Simulation summary

- tetragonal sodium thiophosphate: HSE06 calculated band gap E$_{g}$ 3.32 eV; vs measured: band gap = 4.05 eV (powder, UV-vis diffuse reflectance)
- Hf1 N2 O4 Ta2 in C2/c: PBE calculated band gap E$_{g}$ 2.36 eV
- germanium diiodide in Fd-3m, start: r²SCAN: GW (G₀W₀@r2SCAN) calculated band gap E$_{g}$ 3.21 eV; vs measured: GeI2 (P-3m1): band gap = 2.59 eV (optical measurement)
- Al5 Co2 Y1 in Immm: r2SCAN calculated band gap E$_{g}$ 0.00 eV
- Sb1 Se3 Tl3 in R3m: DD-RSH-CAM with spin-orbit coupling calculated band gap E$_{g}$ 1.29 eV
- Mn1 O4 Te1 in I4$_{1}$md: r2SCAN+U calculated band gap E$_{g}$ 0.00 eV
- K2CuSb in Cmcm: HSE06 calculated band gap E$_{g}$ 1.76 eV
- Au2 Ca1 Ga2 in P4/nmm: r2SCAN calculated band gap E$_{g}$ 0.00 eV
- As1 Cu1 K2 in Cmcm: HSE06 calculated band gap E$_{g}$ 1.85 eV
- Ag2 Bi1 O6 Ta1 in R-3: HSE06 calculated band gap E$_{g}$ 1.51 eV
- silver tantalate in R-3c: HSE06 calculated band gap E$_{g}$ 3.39 eV
- Ba2 O6 Re1 Ta1 in Fm-3m: r2SCAN calculated band gap E$_{g}$ 0.00 eV
- thallium(I) orthovanadate in P4$_{1}$: HSE06 calculated band gap E$_{g}$ 3.39 eV
- silver hexathiohypodiphosphate in C2/m: r2SCANh calculated band gap E$_{g}$ 2.06 eV
- Fe3 Li8 N6 in P-4m2: r2SCAN calculated band gap E$_{g}$ 0.00 eV
- Lu8 O16 Sr3 Yb1 in Pm: HSE06 calculated band gap E$_{g}$ 2.32 eV